Computed values

When Ga$_2$Re [P6$_3$/mmc] is calculated with DFT-PBE, the electronic density of states near the Fermi level (within about 0.2 eV) is 0.368 states/eV per atom. When zinc-blende InP [F-43m] (-2.25% uniaxial strain along [001]) is calculated with PBE0@PBE, the theoretical direct band gap is 1.922 eV. As measured, unstrained InP (F-43m) has a band gap of 1.34 eV (298 K). When AlGaN$_2$ [P3m1] is calculated with PBE+D3, the electron effective mass is 0.23 m_e. We ran DFT-PBEsol on wurtzite SiGe [P6$_3$mc] (remark: without LO-TO splitting) and found that its highest phonon wavenumber at q = 0 (without LO–TO splitting) is 404 cm⁻¹. In the lab, Si0.5Ge0.5 (diamond-type random alloy, Fd-3m) shows a highest zone-centre phonon of 490 cm⁻¹ (film, 300 K, Raman scattering). When ScInN$_2$ [P3m1] is calculated with PET-OMat-S (machine-learned potential), the E$_{form}$ is -0.83 eV per atom. We ran DFT-PBEsol on zinc-blende AlAs [F-43m] and found that its G$_{Hill}$ is 39.82 GPa, its VRH-averaged elastic modulus E is 100.9 GPa, its second-order elastic constant C$_{11}$ is 107.8 GPa, its second-order elastic constant C$_{12}$ is 54.16 GPa and its second-order elastic constant C$_{44}$ is 51.94 GPa. Experimentally, it has a shear modulus of 42.4 GPa, a Young's modulus of 116 GPa, a C11 of 119.9 GPa (zincblende), a C12 of 57 GPa (zincblende, 298 K) and a C44 of 57.2 GPa (zinc blende, 300 K). We ran DFT-r2SCAN on AlB2-type MgB2 [P6/mmm] (-2.4% biaxial strain in the (11-20) plane) and found that its electronic density of states near the Fermi level (within about 0.2 eV) is 0.214 states/eV per atom, its average v$_F$ is 8.871 10⁵ m/s, its ħω_p (directional average) is 7.341 eV, its orientation-averaged ρλ product is 8.816 10⁻¹⁶ Ω m², its strain energy is 14.22 meV per atom and its direction-averaged in-plane stress σ$_{ip}$ (positive for tension) is -10.55 GPa. When unstrained MgB2 (P6/mmm) is measured, the plasma energy is 6.3 eV (in the basal plane, 295 K, ellipsometry and reflectivity). When Cs2AgSbCl6 double perovskite [Fm-3m] (at 4 GPa) is calculated with DFT-PBEsol (remark: without LO-TO splitting), the highest phonon wavenumber at q = 0 (without LO–TO splitting) is 318 cm⁻¹. As measured, Cs2AgSbCl6 (Fm-3m) at ambient pressure has a highest zone-centre phonon of 288 cm⁻¹ (powder, Raman).